Computed values

According to r²SCAN+rVV10, tetragonal Ti2Ru in P4/mmm has an E_f of -0.5 eV/atom.
According to vdW-DF2, Mg3Hf2TiIr3Ga3 in Imm2 (+1.2% biaxial strain in the (001) plane) has a computed lowest direct bandgap of 0.729 eV.
At the MACE-MPA-0+D3(BJ) (machine-learned potential) level, Al4CSO3 in Cmc21 shows an aggregate shear-wave velocity VS of 4.563 km/s and an elastic-constant Debye temperature TD of 640.5 K.
At the PBEsol level, Li2AgPS4 in I-42m shows a hole effective mass (harmonic mean over directions) of 1.058 m_0, a Voigt–Reuss–Hill shear modulus of 14.33 GPa, an E_VRH of 38.69 GPa, a C11 of 62.51 GPa and a C12 of 42.43 GPa.
At the SCAN+rVV10 level, rhombohedral AlGaSnI6 in R3 (remark: doubtful) shows a CBM effective mass of 1.02 m_0.
At the PET-OMAD-S (machine-learned potential) level, monoclinic SrYScTe4 in P2/m (+1.6% biaxial strain in the (001) plane) shows a lowest optical phonon frequency at Γ (imaginary shown as negative) of 45.52 1/cm.
At the PBEsol level, orthorhombic Zr2CN in Pmma shows an average volume per atom of 12 Å³ per atom.
According to HSE06, tetragonal LuMgNO in P4/mmm has a CBM effective mass of 0.27 m_0.
At the r2SCAN level, trigonal ordered In0.5Ga0.5N in P3m1 shows a lowest optical phonon frequency at Γ (imaginary shown as negative) of 107.8 1/cm.
At the CAM-B3LYP level, tetragonal Cs2Li2SSe in P4mm shows a computed energy band gap of 6.2 eV.
According to r2SCAN, hexagonal Mo2ZnC in P-6m2 has a density of 8.605 g/cm^3, a mean NN distance of 2.317 Å, a cell parameter a of 2.876 Å, a unit-cell edge length c of 7.255 Å and a ⟨dNN⟩ (Zn site, 12-fold coordination) of 2.836 Å.
At the PET-MAD-S 1.6 (machine-learned potential) level, monoclinic Ti2MoSi2 in C2/m (remark: doubtful: it relaxed to a cell whose proportions differ from the given one's by over 8%) shows an average volume per atom of 15 Å³ per atom.
According to r2SCAN, cubic Ba2ScZrO6 in Fm-3m has an average volume per atom of 15 Å³ per atom.
At the r2SCAN level, tetragonal Ru4Al3Ge in P4/mmm (on the lattice of Fe4Al3Ge) shows a lowest optical phonon frequency at Γ (imaginary shown as negative) of 118.6 1/cm.
According to r2SCAN, tetragonal BaYSb in P4/nmm (on the lattice of BaCaSb) has a computed energy band gap of 0.0 eV.
At the DD-r²SCANH level, cubic Ca4Po3Te in Pm-3m (+3.6% biaxial strain in the (001) plane, other dimensions held) shows a computed lowest direct bandgap of 2.795 eV.
According to PBEsol, rhombohedral SnZrCl6 in R-3 (+1.6% uniaxial strain along [0001], other dimensions held) has a lowest optical phonon frequency at Γ (imaginary shown as negative) of 48.37 1/cm.
At the HSE06 level, ZrCuAg2 in I-4m2 (remark: doubtful: it includes the strain energy of another functional's geometry) shows an E_f of 0.0 eV/atom.
At the HSE06 level, K2CdGeS4 in I-4 shows a CBM effective mass of 0.35 m_0.
At the r²SCAN+SOC level, tetragonal AgHg2GaS4 in I-42m (+1% biaxial strain in the (001) plane) shows an average volume per atom of 24 Å³ per atom.
According to vdW-DF3-opt2, monoclinic PdNb2S6 in C2/m has a density of states within about 0.2 eV of the Fermi energy of 0.170 states/eV per atom.
According to r2SCAN, monoclinic GaAlInB2N5 in Cm (-1.6% biaxial strain in the (001) plane) has a cell parameter a of 15.24 Å, a b lattice parameter of 2.900 Å, a unit-cell edge length c of 4.346 Å, a density of 5.450 g/cm^3, a mean NN distance of 1.701 Å and a shortest Al–neighbor distance in the first coordination shell of 1.861 Å.
According to HSE06, monoclinic PtSnS2Se in C2/m has a computed energy band gap of 1.7 eV.
According to LDA, delafossite silver aluminum oxide in R-3m has a computed energy band gap of 1.5 eV. As measured, it has a band gap of 3.2 eV (3-layer polytype, powder, diffuse reflectance).
At the rVV10 level, SrTeSO6 in R3 shows a CBM effective mass of 1.02 m_0.
At the r2SCAN level, orthorhombic Ca2CoNiIn4 in Amm2 (on the lattice of Ca2NiAuIn4) shows a magnetic moment of 0.2 μB/atom.
According to vdW-DF2, orthorhombic ordered Mg0.75Cd0.25O in Pmmm has an average volume per atom of 11 Å³ per atom.
According to SevenNet-0 (machine-learned potential), ZrTiV4Mo6 in C2/m has a Voigt–Reuss–Hill shear modulus of 24.44 GPa, an E_VRH of 70.51 GPa, a highest zone-center phonon frequency of the computed cell of 238.9 1/cm, a ΔH_mix relative to TiV2Mo3 (Cmmm) and ZrV2Mo3 (Cmmm) of 7.866 meV atom⁻¹, a Poisson's ratio from the Hill-averaged bulk and shear moduli of 0.443 and a longitudinal wave speed cL in a polycrystal of 5.382 km/s.
At the r²SCAN50 level, Zn2Cd4SeTe5 in P3m1 (+3% biaxial strain in the (0001) plane) shows a computed energy band gap of 3.5 eV.
At the r2SCAN level, monoclinic Sr2SbSnP in P2_1/m shows an average volume per atom of 34 Å³ per atom.
At the PET-OMAD-S (machine-learned potential) level, tetragonal VCuAl in I4mm shows an average volume per atom of 13 Å³ per atom.
According to PBEsol, orthorhombic Sc2Ga3AlN6 in Cmmm has a lowest optical phonon frequency at Γ (imaginary shown as negative) of 124.2 1/cm.